Computed values

Compound  Space group  Case  lab value  Functional  Remark  Result
rhombohedral BiFeO3  -  Pb_Bi, 1 in 6  -  PBEsol  -  net spin magnetisation per cell 1 μ_B; highest spin moment of any atom 3.628 μ_B
Fe2 Ga1 N1  No. 4  (100)-oriented surface, 8.1 Å film  -  PBEsol  -  vacuum work function 4.35 eV
Cu3Au-type VIr3  -  (111)-oriented surface, 6.6 Å film  -  PBEsol  -  surface energy γ 2.91 J m⁻²
B2 FeRh  Pm-3m  (110) surface, 17.0 Å film  -  PBE  -  surface energy γ 1.90 J m⁻²
Hf1 O2  No. 137  -  Hf1 O2 (P21/c): volume = 11.53 Å³/atom (diffraction)  r²SCAN  -  average volume per atom 11.1 Å^3/atom
rhombohedral Sb2Se3  R-3m  sheet, 3 layers  Sb2Se3 (orthorhombic, Pbnm setting, Pnma): ionisation energy = 5.13 eV ((100) face, XPS valence band edge and secondary electron cut-off)  PBE+D3(BJ)  -  ionisation energy 5.07 eV
ordered ZnSe0.75S0.25  No. 215  -  -  PBE  -  average volume per atom 22.7 Å^3/atom
C2 N1 Nb1 Zr2  No. 164  W_Nb, 1 in 4  -  r²SCAN+SOC  -  substitution energy E_sub 1.60 eV
Fe1 Mn2 Sn1  No. 40  -  Fe1 Mn2 Sn1 (alloy, P63/mmc): saturation moment per atom = 1.045 μB (5 K, neutron powder diffraction)  RPBE  -  net magnetization 1.35 μ_B/atom
Mo1 N2 Ti3  No. 44  (100)-oriented surface, 6.2 Å film  -  PET-OMat-S (machine-learned potential)  -  surface energy γ 1.79 J m⁻²
ordered ScGa0.5Al0.5O3  No. 8  V_O× (next to 2 Al and 1 Sc), 30-atom cell, from the pure elements  -  r²SCAN+D3(BJ)-ATM  doubtful: it includes the strain energy of another functional's geometry  E_f 6.33 eV
ordered InSb0.25P0.75  No. 215  -  -  r²SCAN  -  cell parameter a 6.068 Å
sodalite-type MgO  -  -  MgO (NaCl type, Fm-3m): band gap = 8.0 eV  HSE06@PBE  -  calculated band-gap energy 4.44 eV
Al1 O3 Sc1  No. 161  (11-20)-oriented surface, 5.1 Å film  -  PBE  -  ionisation energy 6.43 eV
ordered Ga0.5Al0.5As  No. 31  Pb_Al, 1 in 8  -  PBE  -  cell parameter a 4.094 Å; length of lattice vector b 7.094 Å; unit-cell parameter c 6.731 Å; ⟨dNN⟩ (dopant site, 4-fold coordination) 2.779 Å; volume change per atom 2.769 %
ordered Ta0.5Nb0.5N  No. 164  -  -  PBE  -  cell parameter a 2.929 Å; unit-cell parameter c 5.883 Å; ρ 11.47 g/cm3; average nearest-neighbor distance 2.232 Å; shortest nearest-neighbor distance 2.222 Å
Ge1 Ni1 Pt1 Si1  No. 31  -  -  PET-OMat-S (machine-learned potential)  -  formation enthalpy -0.44 eV/atom
Ge2 Si3 Sn1  No. 44  (010)-oriented surface, 4.0 Å film, hydrogen-capped  -  HSE06@PBE  -  calculated direct gap Eg,dir 2.249 eV
Ge1 Si1 W1  No. 107  (110)-oriented surface, 6.9 Å film  -  PBEsol  -  average DOS within approximately ±0.2 eV of the Fermi level 0.669 states/eV per atom
N2 O1 Ti2  No. 36  -  -  PBEsol  -  me* 0.93 m0
AlIn3P4  P-43m  -  -  LDA  doubtful: it includes the strain energy of another functional's geometry  InP–AlP mixing energy (F-43m endmembers as reference) 6.890 meV atom⁻¹
CuInTe2  I-42d  -  band gap = 0.95 eV  r²SCAN  -  calculated direct gap Eg,dir 0.436 eV
CdPb3O4  P4mm  sheet, 2 layers  -  LDA  -  ionisation energy 4.32 eV
Al2 As1 Ga1 P2  No. 44  Al_Ga×, 30-atom cell  -  PBEsol  -  mean radial displacement of the defect's first coordination shell (positive outward) 0.004 Å; maximum atomic displacement in the host lattice 0.007 Å
As1 B2 Sb1  No. 160  B_i×, 28-atom cell, from the pure elements  -  SevenNet-0 (machine-learned potential)  -  E_f 1.47 eV
S2 Se1 Sn1 Te1 Zr1  -  two-dimensional crystal  -  PBEsol  -  E_mix (reference: ZrSnS2Se2 and ZrSnS2Te2 sheets of the same type) 0.665 meV atom⁻¹
Cu2 Ni1  No. 225  (110)-oriented surface, 5.6 Å film  -  SevenNet-l3i5 (machine-learned potential)  -  surface energy γ 1.22 J m⁻²
Ba1 Cd1 F1 P1  No. 129  V_Cd×, 32-atom cell  -  PBEsol  -  mean radial displacement of the defect's first coordination shell (positive outward) 0.036 Å; maximum atomic displacement in the host lattice 0.226 Å
Hf1 S4 V1  No. 12  two-dimensional crystal, 2 layers  -  HSE06  -  net magnetization 0.17 μ_B/atom
GeSiO4  Pmmm  -  -  HSEsol  -  calculated maximum bandgap in the neighbourhood of the Fermi energy 4.947 eV; calculated occupied-unoccupied gap 4.947 eV
B8 Os1 Ru3  No. 38  N_i×, 36-atom cell  -  PBE  -  average DOS within approximately ±0.4 eV of the Fermi level 0.210 states/eV per atom
C1 N4 Ta2 V3  No. 139  (110)-oriented surface, 4.2 Å film  -  PBE  doubtful: it includes the strain energy of another functional's geometry  surface energy γ 1.10 J m⁻²